{"formula": "lead hexafluorozirconate", "sg": "#225", "xc": "r²SCAN", "average volume per atom [Å3/atom]": 22.4}
{"formula": "NbBaF6", "sg": "#166", "xc": "r²SCAN", "average volume per atom [Å3/atom]": 23.9}
{"formula": "Zn2Au2Mg2Sr", "sg": "#166", "xc": "r²SCAN", "average volume per atom [Å3/atom]": 21.6}
{"formula": "MoW4Mg5Sr10O30", "sg": "#2", "xc": "r²SCAN", "average volume per atom [Å3/atom]": 12.3}
{"formula": "SnFeW", "sg": "#216", "xc": "r²SCAN", "average volume per atom [Å3/atom]": 16.6}
{"formula": "CuKC2", "sg": "#131", "xc": "r²SCAN", "average volume per atom [Å3/atom]": 22.5, "experimental value": "volume 22.92 Å³/atom (diffraction)"}
{"formula": "PbKRbS2", "sg": "#12", "xc": "r²SCAN+rVV10", "average volume per atom [Å3/atom]": 37.6}
{"formula": "Hf5Ga3B", "sg": "P63/mcm", "xc": "r²SCAN", "average volume per atom [Å3/atom]": 17.7}
{"formula": "Na2Al2O7B2", "sg": "#9", "xc": "r²SCAN", "average volume per atom [Å3/atom]": 11.5, "experimental value": "Na2Al2O7B2 (P-31c): volume 11.78 Å³/atom (diffraction)"}
{"formula": "InLaFr2Br6", "sg": "#225", "xc": "r²SCAN+rVV10", "average volume per atom [Å3/atom]": 43.2}
{"formula": "InCdAgCl6", "sg": "#163", "xc": "r²SCAN+rVV10", "average volume per atom [Å3/atom]": 24.4}
{"formula": "UGa2PbBr8", "sg": "#10", "xc": "r²SCAN+U", "average volume per atom [Å3/atom]": 37.0}